Crystal & Space group & Case & Functional & Average volume per atom [Å3/atom] & lab value \\
\hline
YAlN2 & P3m1 & - & MACE-MPA-0 (machine-learned potential) & 14.4 & - \\
antifluorite disodium telluride & - & - & PET-OMat-S (machine-learned potential) & 32.9 & volume 32.42 Å³/atom (diffraction) \\
Hf3ZrN4 & P-6m2 & - & DFT (r2SCAN) & 11.7 & - \\
CdPbS2 & P-4m2 & - & MS2 & 30.2 & - \\
ScInGaN3 & P3m1 & +2.25% (0001) biaxial strain & BLYP & 12.5 & - \\
Ba2Mg4BiAs3 & Cm & - & PET-OMAD-S (machine-learned potential) & 28.2 & - \\
cristobalite-type boron arsenate & - & - & DFT-LDA & 11.2 & volume 11.26 Å³/atom (diffraction) \\
HfZr2N3 & I4/mmm & - & MACE-MPA-0 (machine-learned potential) & 12.1 & - \\
SrMgSi & P-6m2 & - & DFT (PBEsol) & 26.9 & - \\
LiAg & R-3m & - & PET-OMAD-S (machine-learned potential) & 15.0 & LiAg (Pm-3m): volume 15.90 Å³/atom (diffraction) \\
AuCu3-type YIn3 & - & - & DFT (r2SCAN) & 24.6 & volume 24.33 Å³/atom (diffraction) \\
ZrCd2Al & Fm-3m & - & SevenNet-l3i5 (machine-learned potential) & 20.5 & - \\
cubic aluminum monophosphide & - & - & DFT (PBEsol) & 20.5 & - \\
Ca2SO & P4/mmm & - & revPBE+D3(BJ) & 18.4 & - \\
Pt7Sb & Fm-3m & - & GFN1-xTB (tight binding) & 15.8 & - \\
rock-salt SrTe & Fm-3m & at 0.5 GPa & DFT (PBE) & 37.4 & - \\